First-principles data

r2SCAN gives AlB2-type VB2 [P6/mmm] an electronic DOS in a window of about ±0.2 eV centered on the Fermi energy of 0.385 states/eV per atom and an average vF of 5.013 10⁵ m/s. PBEsol predicts that CuNbO3(11-20) surface [R-3c] (10.3 Å film) has an IP of 5.68 eV. PBE predicts that the (110) surface of rock-salt PbTe [Fm-3m] (9.3 Å film) has a calculated band-gap energy of 0.96 eV. In experiments on bulk PbTe (Fm-3m), the band gap is 0.29 eV (bulk). PBEsol gives the (110) surface of zinc-blende HfC [F-43m] (3.6 Å film) an IP of 3.82 eV. LDA gives a 2D form of Ti2PbBiO6 [R3] (2 layers) an electronic DOS in a window of about ±0.2 eV centered on the Fermi energy of 0.176 states/eV per atom. PBE gives Ge2N2O(010) surface [Cmc2_1] (5.8 Å film) an electron affinity of 4.98 eV. MACE-MPA-0+D3(BJ) (machine-learned potential) predicts that As_Se in Sn2S3Se [P3m1] (1 in 4) has a ΔE_sub of 1.44 eV. PBE+D3(BJ) gives Na3LiAgCl3Br2(100) surface [Imm2] (7.9 Å film) an electron affinity of 3.11 eV. HSE06 predicts that InScO3(11-20) surface [P3m1] (11.8 Å film) has an electron affinity of 2.57 eV. LAK predicts that the (110) face of niobium phosphide (NbP) [I4_1md] (5.9 Å film) has an IP of 3.82 eV. r2SCAN gives Br_Se (4-fold site) in CsAg4Se3 [P4/mmm] (1 in 12) an electronic DOS in a window of about ±0.4 eV centered on the Fermi energy of 0.340 states/eV per atom. PBE predicts that Fe5Rh2Pd3 [P4/mmm] has a D_calc of 9.770 g/cm3, a mean nearest-neighbour distance of 2.654 Å, a cell length a of 2.719 Å, a lattice parameter c of 18.49 Å and an average distance between Rh and its 12 nearest neighbours of 2.661 Å. PBE gives Li2Mg [Cmcm] an electronic DOS in a window of about ±0.4 eV centered on the Fermi energy of 0.484 states/eV per atom. PBEsol gives In2GaP3(010) surface [Imm2] (6.1 Å film) a mean nearest-neighbour distance of 2.442 Å, a slab thickness d between the centres of the outermost atoms of 4.327 Å and a minimum atomic pair distance r_min of 2.405 Å. r2SCAN predicts that Sn4Si3GeO16 [Imm2] has a calculated largest Eg near the Fermi energy of 2.161 eV and a calculated energy gap between occupied and unoccupied states of 2.161 eV. PBEsol gives the (110) surface of zinc-blende GaP [F-43m] (5.8 Å film) an IP of 5.38 eV. In the lab, it shows an ionisation energy of 5.95 eV ((110) face). PBE gives MnP-type vanadium arsenide(001) surface [Pnma] (9.4 Å film) a mean nearest-neighbour distance of 2.453 Å, a slab thickness d between the centres of the outermost atoms of 8.827 Å and a minimum atomic pair distance r_min of 2.413 Å. PBE gives the (10-11) surface of trigonal Te [P3121] (8.4 Å film) a surface energy of 0.46 J/m². SevenNet-0 (machine-learned potential) predicts that S substituting for N (site 4 of 5) in Sc2In2GaN5 [Cm] (1 in 15) has a ΔE_sub of 0.60 eV. PBEsol predicts that the (11-20) surface of LiInAsCl [R3m] (6.3 Å film) has a mean nearest-neighbour distance of 2.463 Å, a slab thickness d between the centres of the outermost atoms of 4.916 Å and a minimum atomic pair distance r_min of 2.383 Å. r2SCANh gives LuScSi2O7 [C2] a calculated band-gap energy of 6.27 eV. PBEsol gives neutral Sb_i in In5P4Sb [I-4] (30-atom cell, from the pure elements) an E_form of 3.18 eV. PBEsol predicts that a neutral Sc vacancy in In2ScAlO6 [P-6m2] (40-atom cell) has a cell spin magnetic moment of 2.996 μ_B and a largest local spin magnetic moment μ_spin of 0.464 μ_B. HSEsol predicts that a 2D form of SnBiSbTe4 [R3m] (2 layers) has a calculated band-gap energy of 0.65 eV.